* perovskite CaMoO₃: r2SCAN+U+rVV10 shear modulus 84 GPa, Young's modulus 218 GPa
* hafnium titanium nitride (HfTi₄N₄) (space group I4/m): r²SCAN shear modulus 140 GPa, Young's modulus 352 GPa
* strontium neodymium oxide (Sr₃Nd₄O₉) (space group Cc): r2SCAN+rVV10 shear modulus 54 GPa, Young's modulus 139 GPa
* zirconium cobalt germanide (Zr₄Co₇Ge₆) (space group Im3̄m): r²SCAN shear modulus 107 GPa, Young's modulus 263 GPa
* LiBSe₂ (space group I4̄2d): r2SCAN+rVV10 shear modulus 31 GPa, Young's modulus 80 GPa
* HfTa2Te6 (space group C2/m): r2SCAN+rVV10 shear modulus 24 GPa, Young's modulus 57 GPa
* Ti-Ta-Mo compound TiTaMo (space group C2/m): r2SCAN+rVV10 shear modulus 75 GPa, Young's modulus 200 GPa
* CaNiAs₂O₇ (space group P1̄): r2SCAN+U shear modulus 45 GPa, Young's modulus 114 GPa
* Y5Cd4Al (space group P4/mmm): r²SCAN shear modulus 34 GPa, Young's modulus 86 GPa
* Hf-Cu-Ga compound Hf₂CuGa₃ (space group Cm): r²SCAN shear modulus 72 GPa, Young's modulus 184 GPa
* Li2HgSnTe4 (space group I-42m): r²SCAN shear modulus 11 GPa, Young's modulus 29 GPa
* yttrium zirconium silicide (Y₄ZrSi₃) (space group P3̄1m): r²SCAN shear modulus 56 GPa, Young's modulus 137 GPa
* Ti4GeN2 (space group Cmcm): GGA-PBEsol shear modulus 114 GPa, Young's modulus 288 GPa
* scandium zirconium arsenide (ScZrAs₂) (space group I4₁/amd): r²SCAN shear modulus 68 GPa, Young's modulus 169 GPa
* CsSbTeO6 (space group Imma): r²SCAN shear modulus 90 GPa, Young's modulus 220 GPa
* Zr-Tl-In compound Zr₂TlIn (space group P4/mmm): r²SCAN shear modulus 50 GPa, Young's modulus 128 GPa
* Li2BeSiO4 (space group C2221): r²SCAN shear modulus 70 GPa, Young's modulus 174 GPa
* NiPd2Te2 (space group Ibam): r²SCAN shear modulus 27 GPa, Young's modulus 74 GPa
* scandium titanium oxide (Sc₂TiO₅) (space group Cmcm): r2SCAN+rVV10 shear modulus 69 GPa, Young's modulus 184 GPa
* CaFeSi4O10 (space group P4/ncc): r2SCAN+U shear modulus 35 GPa, Young's modulus 95 GPa
* LiAlAs₂O₇ (space group C2): r2SCAN+rVV10 shear modulus 52 GPa, Young's modulus 137 GPa
* MgZr4C3 (space group R-3m): r²SCAN shear modulus 83 GPa, Young's modulus 203 GPa
* magnesium ruthenium silicide (Mg₂RuSi) (space group P6₃/mmc): r2SCAN+rVV10 shear modulus 53 GPa, Young's modulus 136 GPa
* Gd2SiO5 (space group C2/c): r²SCAN shear modulus 57 GPa, Young's modulus 141 GPa
* CoSb3 (space group Im-3): r²SCAN shear modulus 66 GPa, Young's modulus 160 GPa; vs experiment: shear modulus 61 GPa (skutterudite, 298 K, 99% dense), Young's modulus 148 GPa (ultrasound and nanoindentation)
* titanium nitride (Ti₈N₇) (space group Fm3̄m): r²SCAN shear modulus 153 GPa, Young's modulus 385 GPa
* BaSrNiWO₆ (space group F4̄3m): r2SCAN+U shear modulus 81 GPa, Young's modulus 205 GPa
* InSbSe (space group C2/m): r²SCAN shear modulus 11 GPa, Young's modulus 29 GPa
* samarium titanium oxide (Sm₂Ti₂O₇) (space group Fd3̄m): GGA-PBEsol shear modulus 104 GPa, Young's modulus 265 GPa
* gamma-GeTe (space group Pnma): r2SCAN+rVV10 shear modulus 32 GPa, Young's modulus 70 GPa; vs experiment: GeTe (R3m): shear modulus 23.4 GPa (ultrasonic pulse-echo time of flight), Young's modulus 50.9 GPa (resonant ultrasound spectroscopy at room temperature)
* La8Co3 (space group R-3): r²SCAN shear modulus 6 GPa, Young's modulus 17 GPa
* Ca-Pt-Au compound CaPt₂Au₄ (space group I4/mmm): r²SCAN shear modulus 37 GPa, Young's modulus 102 GPa